## Sr₅V₂CrO₁₀ in Cm
DFT-r2SCAN results
max. atomic spin moment m_s: 2.790 Bohr magnetons

## Pd₂Au₃Ag in C2/m, +1% biaxial strain in the (001) plane
TPSS results
average DOS within approximately ±0.2 eV of the Fermi level: 0.345 states/eV per atom

## CoCuTe3 in C2/m, +1% biaxial strain in the (001) plane
rev-vdW-DF2 results
lattice parameter along the a axis: 6.775 Å
unit cell dimension b: 3.916 Å
c-axis length: 16.88 Å
density ρ: 7.565 g/cm^3
average nearest-neighbor distance: 2.588 Å
distance from cobalt to the closest atom in its first coordination shell: 2.367 Å

## Ag₂Al₃ in P3̄m1, -4.5% uniaxial strain along [0001], other dimensions held
DFT-r2SCAN results
average DOS within approximately ±0.2 eV of the Fermi level: 0.248 states/eV per atom
energy difference ΔE with respect to the unstrained lattice: 24.34 meV/atom
σ (uniaxial, tension positive): -10.91 GPa

## NaInCl4 in P3m1
DFT (LDA) results
remark: doubtful; without LO-TO splitting
top zone-centre optical mode: 259 1/cm

## Ta2ZnSn in Pmmm, +1.6% biaxial strain in the (001) plane
SCAN results
remark: doubtful
avg. Fermi velocity v_F: 4.719 10⁵ m/s

## VTaNbC3 in C2/m, C2/m order with 67% unlike pairs
DFT-r2SCAN results
ΔH_f: -0.64 eV atom⁻¹

## KCo₂In₉ in P6/mmm, -3% biaxial strain in the (10-10) plane
MACE-MPA-0 (machine-learned potential) results
energy difference ΔE with respect to the unstrained lattice: 9.432 meV/atom
average in-plane normal stress (+ tensile, − compressive): -2.147 GPa

## Sr₇CaTi₈O₂₄ in Pm3̄m, +0.5% biaxial strain in the (111) plane
PET-OMat-S (machine-learned potential) results
energy difference ΔE with respect to the unstrained lattice: 0.640 meV/atom
average in-plane normal stress (+ tensile, − compressive): 1.655 GPa

## Cr3FeSi4 in R3
DFT-PBEsol results
ΔH_f: -0.42 eV atom⁻¹

## RhPt in P4/mmm, +0.8% biaxial strain in the (110) plane
DFT-PBEsol results
perpendicular strain ε_⊥ along the (110) normal: -0.890 %

## MgGe₂WO₅ in P3m1, at 0.5 GPa
rVV10 results
lattice parameter along the a axis: 3.122 Å
c-axis length: 15.20 Å
density ρ: 5.611 g/cm^3
average nearest-neighbor distance: 2.014 Å
mean bond length between the W site and its 6 nearest neighbours: 2.104 Å

## FePt₄Co₃ in P4̄m2, +1.5% biaxial strain in the (001) plane
DFT-PBEsol results
net magnetic moment μ: 1.16 μ_B/atom

## Mo₃VS₇Se in Cm, at 4 GPa
GFN1-xTB (tight binding) results
average DOS within approximately ±0.4 eV of the Fermi level: 0.404 states/eV per atom

## ordered GaSn₀.₇₅Ge₀.₂₅ in I4̄2m
DFT-r2SCAN results
calculated electronic band gap: 0.00 eV

## Sn₂O₃ in P2₁/c
DFT-r2SCAN results
density ρ: 6.741 g/cm^3
average nearest-neighbor distance: 2.083 Å
lattice parameter along the a axis: 7.409 Å
unit cell dimension b: 5.412 Å
c-axis length: 7.684 Å
β (conventional cell): 114.1 °

## Au₂CuSn₃ in R3̄c, at 4.5 GPa
DFT-PBEsol results
volumetric change: -4.275 %

## FeCoPt2B4 in Pm, +0.8% biaxial strain in the (100) plane
DFT (LDA) results
volume per atom: 9.2 A^3/atom

## FePt₂Ni₃ in P4/mmm
DFT-PBEsol results
volume per atom: 12.2 A^3/atom

## GeSi₅C₆ in P3m1, on the lattice of SnSi5C6
GFN1-xTB (tight binding) results
electron band mass: 0.65 m_e

## ZrMoMn₂Ru₄ in R3̄m, +0.75% biaxial strain in the (0001) plane
DFT-PBEsol results
calculated electronic band gap: 0.00 eV

## ordered AlSe₀.₅S₀.₅, nanosheet, +6% biaxial strain in its plane
PET-MAD-S 1.6 (machine-learned potential) results
energy difference ΔE with respect to the unstrained lattice: 64.81 meV/atom
average in-plane stress (tensile positive): 5.169 N/m

## CuF2 in Pbca, +1% uniaxial strain along [100]
HSEsol results
calculated electronic band gap: 4.73 eV

## CSiO₄ in C2
PBE+U results
volume per atom: 10.7 A^3/atom

## alpha-MoTe₂, +2% uniaxial strain along [11-20]
r²SCAN+rVV10 results
calculated E_g^dir: 1.015 eV
measured: unstrained MoTe2 (P63/mmc): smallest direct gap = 1.06 eV (spectroscopic ellipsometry)

## Ru₂Co₂PtAl₅ in P4mm, +2.4% uniaxial strain along [001], other dimensions held
DFT-PBE results
average nearest-neighbor distance: 2.557 Å
distance from platinum to the closest atom in its first coordination shell: 2.672 Å
longest Pt bond length in the first coordination shell: 3.124 Å

## VSiC₂ in P6₃mc
DFT-PBEsol results
average DOS within approximately ±0.2 eV of the Fermi level: 0.495 states/eV per atom

## PbAl₂TiO₆ in R32
DFT-PBE results
ΔH_f: -2.35 eV atom⁻¹

## B1 CdS
TPSS results
remark: doubtful: it includes the strain energy of another functional's geometry
relative energy vs. the sphalerite-type polymorph: 67.16 meV/atom

## Li₆CTe in P6̄m2
DFT-PBE results
remark: without LO-TO splitting
top zone-centre optical mode: 533 1/cm

## HfSe₂, nanosheet, +2.4% uniaxial strain in its plane, at right angles to a shortest lattice vector, other dimensions held
DFT-PBE results
electron affinity: 5.05 eV

## InAl5As6 in P3m1
DFT-PBEsol results
volume per atom: 23.7 A^3/atom